DFT results

Na1 Sb1 Se1 Te1 (11-20) in R3m, thickness t = 6.3 Å | HSE06@PBE | calculated Eg (direct): 1.091 eV
S5 Se3 Sn4 in R3m | MACE-MPA-0 (machine-learned potential) | bulk elastic modulus: 35 GPa
C2 Si1 W1 (11-20) in R3m, thickness t = 9.3 Å | WC | density of electronic states g(E) within roughly 0.2 eV on either side of the Fermi level: 0.398 states/eV per atom
Fe2 Si2 Y1 (100) in I4/mmm, thickness t = 3.9 Å | revPBE (remark: doubtful) | density of electronic states g(E) within roughly 0.2 eV on either side of the Fermi level: 1.402 states/eV per atom
Ni3Al4 in C2/m, (001) surface, 13.7 Å film | GGA-PBEsol (remark: doubtful: it includes the strain energy of another functional's geometry) | surface energy per unit area: 1.74 J m-2
Hf2 N3 Zr2 in R3m, neutral N vacancy (VN) (site 3 of 3), vs. pure elements, 28 atoms/cell | r2SCAN meta-GGA (remark: doubtful: it includes the strain energy of another functional's geometry) | defect formation enthalpy ΔHf: 3.67 eV
Al1 Cu1 Ru1 (110) in F-43m, thickness t = 4.0 Å | PW91 (remark: doubtful: the gap is so narrow that the bands may be crossed or inverted) | calculated Eg (direct): 0.117 eV
Ge1 Mn3 in Pm-3m, Ge-site Si (SiGe), 25% Si-doped | DFT-LDA | density of electronic states g(E) within roughly 0.4 eV on either side of the Fermi level: 1.101 states/eV per atom | electron spin polarization in an energy window around EF: 38.38 % | total magnetic moment per cell: 20.75 Bohr magnetons | maximum spin magnetic moment on a single atom: 1.798 Bohr magnetons
Ti2Te2P, B substituting for P in a sheet, 25% B | r2SCAN meta-GGA | thickness d from the bottommost to the topmost atom: 6.327 angstrom | average bond length at the dopant site (6 nearest neighbors): 2.352 angstrom | relative change in area per atom: -2.645 %
half-Heusler yttrium platinum antimonide | r2SCAN meta-GGA | volume: 23.8 Å3/atom [measured: volume 23.05 Å³/atom (diffraction)]
C1 Hf1 N1 Ti1 in P4/mmm | PET-OMat-S (machine-learned potential) | Hill shear modulus: 174.4 GPa | Hill-averaged Young's modulus: 422.4 GPa | elastic constant C11: 453.7 GPa | elastic constant C12: 133.4 GPa | elastic constant C13: 113.0 GPa | elastic constant C33: 572.3 GPa
Na2 O1 Sb2 Ti2 in I4/mmm, Na-site Li (LiNa), substitution level 1/10 | r2SCAN+rVV10 (remark: doubtful: it includes the strain energy of another functional's geometry) | substitution energy: -0.05 eV